Computed values

DFT (r2SCAN) gives hexagonal Sc3GeN2 (P63/mmc, #194) (at 6 GPa) an optical reflectance for 589 nm light of 50.51 %, a n(589 nm) of 2.372, a 589 nm extinction coefficient of 2.793, a n(193 nm) of 1.958 and a 193 nm extinction coefficient of 1.782. MACE-MPA-0 (machine-learned potential) predicts that Sc3Zn4 (I4/mmm) has a B0 of 66 GPa. vdW-DF-cx gives rhombohedral GaCu2PtSc4 (R-3m, #166) a calculated energy gap of 0.0 eV. DFT (PBEsol) gives monoclinic Ni3PdZr2HfSb4 (Pm, #6) (+1.6% biaxial strain in the (001) plane) a N(E) within ~0.4 eV of EF of 0.498 states/eV per atom, an energy relative to the unstrained structure of 4.765 meV/atom and an average in-plane stress (tensile positive) of 2.507 GPa. DFT (PBEsol) predicts that monoclinic ScAu2LaO4 (C2/m, #12) has a volume per atom of 16 A^3/atom. hybrid DFT (HSE06) gives tetragonal ZnMgCs2P2 (P-4m2, #115) a calculated minimum direct energy gap of 1.520 eV. DFT (PBEsol) gives tetragonal Pt3Ru (P4/nmm, #129) a calculated energy gap of 0.0 eV. DFT (r2SCAN) gives orthorhombic Au2Ba (Cmmm, #65) a volume per atom of 28 A^3/atom. Experiment gives Au2Ba (P6/mmm) a volume of 27.44 Å³/atom (diffraction). DFT (PBEsol) gives orthorhombic Cu2Gd (Imma, #74) (-1.5% biaxial strain in the (001) plane) a volume per atom of 17 A^3/atom. DFT (r2SCAN) gives monoclinic NiPt3Ge4 (Pm, #6) a N(E) within ~0.2 eV of EF of 0.294 states/eV per atom, a G_Hill of 64.65 GPa, a Hill-averaged Young's modulus of 170.4 GPa, a VRH Poisson's ratio of 0.318, a polycrystalline longitudinal sound velocity of 4.426 km/s and a polycrystalline transverse sound velocity of 2.286 km/s. hybrid DFT (HSE06) predicts that Heusler MnCo2Si (Fm-3m) (+2% biaxial strain in the (111) plane, other dimensions held) has a N(E) within ~0.2 eV of EF of 0.255 states/eV per atom, a spin polarization around the Fermi energy of 34.19 % and a maximum local spin moment of 3.513 μ_B. As measured, unstrained MnCo2Si (L21, Fm-3m) has an ordered moment of 3.6 μB (for Mn). PBEsol+SOC predicts that tetragonal WZrGe (P4/nmm, #129) has a N(E) within ~0.2 eV of EF of 0.612 states/eV per atom. DFT (r2SCAN) predicts that tetragonal CuLi2Cl3 (I4/mmm, #139) has a formation energy from the elements of -1.5 eV/atom. DFT (PBEsol) gives orthorhombic CoWSc (Imma, #74) a formation energy from the elements of -0.1 eV/atom. OFR2 gives tetragonal Y2La2O4I3Br (I4mm, #107) (remark: doubtful) a harmonic average of the effective mass of holes over crystal directions of 0.733 m0. DFT (r2SCAN) gives In4Al3As4P3 (R3m) (at 1.5 GPa) a volumetric strain of -2.041 %.